TaCrC2 [P-6m2] (at 20 GPa) was studied in CHGNet 0.3.0 (machine-learned potential), where its mean atomic volume equals 10.8 Å^3/atom. Zr3TiSe4Te4 [No. 156] was studied in PBE+D3(BJ), where its mean atomic volume equals 25.3 Å^3/atom. Within PET-OMat-S (machine-learned potential), A-type Gd2O3 is found to have a mean atomic volume of 14.5 Å^3/atom. As measured, Gd2O3 (Ia-3) has a volume of 15.80 Å³/atom (293 K, diffraction). Within DFT (PBE), Nb3Hf3C5 [No. 8] (-3% biaxial strain parallel to (100)) is found to have a mean atomic volume of 12.4 Å^3/atom. Within PBE+U, ZnNi3K4F12 [No. 229] is found to have a mean atomic volume of 13.6 Å^3/atom. Ge2SiC [No. 160] (P = 4 GPa) was studied in GFN1-xTB (tight binding), where its mean atomic volume equals 16.5 Å^3/atom. Ge2SbAsTe5 [P3m1] (-0.5% biaxial strain in the (0001) plane) was studied in rev-vdW-DF2, where its mean atomic volume equals 28.7 Å^3/atom. Within DFT (PBEsol), Li2CeYSe4 [C2/m] is found to have a mean atomic volume of 23.0 Å^3/atom. Sn2Cu3Ag2Pd [No. 6] (-0.8% strain applied along the [100] axis) was studied in PET-MAD-S 1.6 (machine-learned potential), where its mean atomic volume equals 15.9 Å^3/atom. InFe2GaO6 [P-3m1] (no spin) was studied in DFT (PBEsol), where its mean atomic volume equals 10.3 Å^3/atom. Within DFT (PBE), ScInO3 [No. 194] is found to have a mean atomic volume of 13.3 Å^3/atom. ReSeTe [P-3m1] was studied in PBE+D3(BJ), where its mean atomic volume equals 21.3 Å^3/atom. ScLiS2 [No. 166] (-2% biaxial strain parallel to (0001)) was studied in DFT (r2SCAN), where its mean atomic volume equals 17.4 Å^3/atom. Mg4SiGe [R-3m] was studied in DFT (LDA), where its mean atomic volume equals 21.0 Å^3/atom. Within PET-MAD-S 1.6+D3(BJ) (machine-learned potential), LuYO3 [No. 161] (+0.75% strain applied along the [11-20] axis) is found to have a mean atomic volume of 13.9 Å^3/atom. Within DFT (PBEsol), CoNi3GeSi3 [Pm] is found to have a mean atomic volume of 12.1 Å^3/atom.